Simulation summary

According to GGA-PBEsol, VO$_2$ (I4$_1$/amd, no. 141) has a net magnetic moment of 0.3 μB per atom.

Experiment gives Mn3SnC (Pm-3m) a saturation moment per atom of 0.234 μB (cubic antiperovskite, powder, 5 K, SQUID magnetization). At the r²SCAN level, Mn$_3$SnC (Pm$\bar{3}$m, no. 221) shows a net magnetic moment of 1.7 μB per atom.

At the rev-vdW-DF2 level, PMnO$_3$ (P4mm, no. 99) (remark: not the ground state) shows a net magnetic moment of 0.0 μB per atom.

According to PBE+U, K$_2$Zn$_2$Cr$_2$O$_7$ (Pnn2, no. 34) has a net magnetic moment of 0.3 μB per atom.

At the LDA level, Co$_3$Ag (P$\bar{6}$m2, no. 187) shows a net magnetic moment of 1.2 μB per atom.

At the GGA-PBEsol level, IrCo (R$\bar{3}$m, no. 166) (biaxial ε$_∥$ = -0.8%, (0001) plane) shows a net magnetic moment of 0.0 μB per atom.

According to GGA-PBE, CaNi$_4$Sn$_2$ (I4/mcm, no. 140) has a net magnetic moment of 0.0 μB per atom.

At the GGA-PBE level, PtCoPd (P3m1, no. 156) (same cell size and shape as FeCoPd) shows a net magnetic moment of 0.8 μB per atom.

According to r2SCAN+rVV10, VMoBr$_6$ (P$\bar{3}$1m, no. 162) has a net magnetic moment of 0.6 μB per atom.

According to GGA-PBE, W$_3$Mo$_3$Co$_7$ (R3m, no. 160) (+3% strain along the [0001] axis, no transverse cell relaxation) has a net magnetic moment of 0.1 μB per atom.

At the GGA-PBE level, EuCuO$_2$ (R$\bar{3}$m, no. 166) shows a net magnetic moment of 1.5 μB per atom.

According to GGA-PBE, MnCoPt$_6$ (P4mm, no. 99) has a net magnetic moment of 0.0 μB per atom.

According to LDA, VNbO$_4$ (I$\bar{4}$m2, no. 119) has a net magnetic moment of 0.3 μB per atom.

According to PBE+U, Cr$_3$Nb$_5$VO$_{21}$ (Cm, no. 8) has a net magnetic moment of 0.2 μB per atom.

In the lab, MnPtSb (F-43m) shows a saturation moment per atom of 1.38 μB (C1b). At the SCAN level, MnPtSb (F$\bar{4}$3m, no. 216) shows a net magnetic moment of 1.4 μB per atom.

At the revPBE level, Co$_3$Fe (Pm$\bar{3}$m, no. 221) shows a net magnetic moment of 1.9 μB per atom.

According to GGA-PBE, CdCuO$_2$ (R3m, no. 160) (under uniaxial strain of +1% in the [0001] direction) (remark: doubtful) has a net magnetic moment of 0.1 μB per atom.

According to PW91, FeO (Fm$\bar{3}$m, no. 225) (biaxial ε$_∥$ = -0.5%, (001) plane) has a net magnetic moment of 2.0 μB per atom.

According to r²SCAN, Ba$_3$FeNb$_2$O$_9$ (C2/m, no. 12) has a net magnetic moment of 0.3 μB per atom.

As measured, unstrained Ni2MnSn (L21, Fm-3m) has a saturation moment per atom of 1.05 μB (spontaneous magnetisation at 4.2 or 5 K). At the rSCAN level, L21 Ni$_2$MnSn (biaxial ε$_∥$ = -1.6%, (111) plane) shows a net magnetic moment of 1.1 μB per atom.

According to GGA-PBEsol, CaCoNiP2 (I-4m2) (+2.4% uniaxial strain along [001]) has a net magnetic moment of 0.2 μB per atom.

Experiment gives unstrained Pt3Fe (disordered, Fm-3m) a saturation moment per atom of 1 μB (disordered by plastic deformation, 24.9 at.% Fe). According to GGA-PBE, Pt$_3$Fe (Cmmm, no. 65) (+4.5% biaxial strain parallel to (001), zero out-of-plane strain) has a net magnetic moment of 1.1 μB per atom.

According to r²SCAN, Na$_3$Mn$_6$O$_{13}$ (C2/m, no. 12) has a net magnetic moment of 0.9 μB per atom.

At the BLYP level, CoCu (P$\bar{6}$m2, no. 187) shows a net magnetic moment of 0.9 μB per atom.

At the GGA-PBE level, LaSbFe$_2$O$_6$ (R3, no. 146) shows a net magnetic moment of 0.6 μB per atom.

At the PBEsol+U level, Li$_3$SbNi$_2$O$_6$ (C2/c, no. 15) shows a net magnetic moment of 0.3 μB per atom.

At the r²SCAN level, SrNi$_3$Pb$_4$O$_{12}$ (R3, no. 146) shows a net magnetic moment of 0.3 μB per atom.

At the PBE+U level, LiCr2Ga3O8 (R3m) shows a net magnetic moment of 0.4 μB per atom.

At the GGA-PBE level, Pr2TiAlO6 (No. 148) (-0.5% uniaxial strain along [0001]) shows a net magnetic moment of 0.5 μB per atom.

According to GGA-PBEsol, Hf2NbVN4 (C2/m) (+0.8% uniaxial strain along [010]) has a net magnetic moment of 0.1 μB per atom.

According to PW91, B2 NiMn (Pm$\bar{3}$m, no. 221) (same cell size and shape as NiGa) has a net magnetic moment of 2.2 μB per atom.

At the GGA-PBEsol level, Hf$_2$NbCr$_2$C$_5$ (R3m, no. 160) (↑↓↑↓ spin stacking of (10$\bar{1}$0) planes) shows a net magnetic moment of 0.0 μB per atom.